DFT results

| Crystal | Symmetry | System | Functional | Remark | Result | experimental value |
|---|---|---|---|---|---|---|
| orthorhombic Rb2Ag2HfS4 | C222 | point defect Sb_{Hf}, 1 in every 4 substituted | RS-DDH | - | calculated widest gap near the Fermi level 1.622 eV; calculated gap between filled and empty levels 1.622 eV; net spin moment of the cell 1 μB; largest spin moment on one atom 0.158 μB | - |
| Ag2HgSnSe4 | Pmn21 | Te substituting for Ag, 1 in 8 | GW (G₀W₀@r2SCAN) | - | calculated widest gap near the Fermi level 0.333 eV; calculated gap between filled and empty levels 0.333 eV | - |
| rhombohedral InAl5As6 | R3 | neutral point defect V_{As} (site 4 of 4), 24 atoms per supercell | SCAN0 | doubtful | calculated widest gap near the Fermi level 0.623 eV; net spin moment of the cell 1 μB | - |
| SrMg2I6 | - | Br substituting for I (next to 2 Mg and 1 Sr) in a sheet, 1 in 18 | SCAN | - | calculated widest gap near the Fermi level 4.145 eV; calculated gap between filled and empty levels 4.145 eV | - |
| cubic TaRuFeAl | F-43m | point defect Mn_{Fe}, 1 in every 8 substituted | r2SCAN | doubtful: the moment doesn't fit the electron count, so bands are partly filled on this k-mesh | calculated widest gap near the Fermi level 0.350 eV; calculated gap between filled and empty levels 0.000 eV | - |
| monoclinic Cd5Zn3S7Te | Cm | neutral point defect V_{Cd} (site 2 of 3), 32 atoms per supercell | SOGGA11-X | - | calculated widest gap near the Fermi level 1.589 eV; net spin moment of the cell 2 μB; largest spin moment on one atom 0.509 μB | - |
| stannite-type Cu2ZnSnS4 | - | point defect Mn_{Sn}, 1 in every 4 substituted | B3LYP | - | calculated widest gap near the Fermi level 0.724 eV; calculated gap between filled and empty levels 0.000 eV; net spin moment of the cell 3 μB; largest spin moment on one atom 3.972 μB | - |
| Cd5ZnSe6 | P1 | - | LDA | - | calculated widest gap near the Fermi level 0.472 eV; calculated gap between filled and empty levels 0.472 eV | - |
| monoclinic Ge11Si | Pm | point defect Al_{Si}, 1 in every 4 substituted | HSE06 | - | calculated widest gap near the Fermi level 0.659 eV; calculated gap between filled and empty levels 0.000 eV | - |
| monoclinic YGaO3 | C2/c | - | GW (G₀W₀@HSE06) | - | calculated widest gap near the Fermi level 5.920 eV; calculated gap between filled and empty levels 5.920 eV | - |
| wurtzite GaP | P63mc | point defect Bi_{Ga}, 4.17% Bi-doped | WC | - | calculated widest gap near the Fermi level 0.646 eV; calculated gap between filled and empty levels 0.646 eV | GaP (P63mc): band gap 2.19 eV (nanostructure, film, 10 K, photoluminescence excitation) |
| β-Sr2SiO4 | P21/c | point defect Ag_{Si}, 1 in every 4 substituted | HSE06 | doubtful | calculated widest gap near the Fermi level 2.786 eV; calculated gap between filled and empty levels 1.976 eV; net spin moment of the cell 1 μB; largest spin moment on one atom 0.588 μB | - |
| triclinic Pb4Cd3S5Te2 | P1 | - | HSE06 | - | calculated widest gap near the Fermi level 1.245 eV; calculated gap between filled and empty levels 1.245 eV | - |
| monoclinic HfSe3 | P21/m | - | optB86b-vdW | - | calculated widest gap near the Fermi level 0.295 eV; calculated gap between filled and empty levels 0.295 eV | optical gap 1.02 eV (ZrSe3 type, diffuse reflectance spectroscopy) |
| chalcopyrite CuGaS2 | - | point defect Al_{Cu}, 1 in every 10 substituted | HSE06 | - | calculated widest gap near the Fermi level 1.806 eV; calculated gap between filled and empty levels 0.000 eV | undoped CuGaS2 (chalcopyrite, I-42d): band gap 2.38 eV (298 K) |
| tetragonal CsNiC2N2Br | I4/mmm | - | PBEsol | - | calculated widest gap near the Fermi level 0.408 eV; calculated gap between filled and empty levels 0.408 eV | - |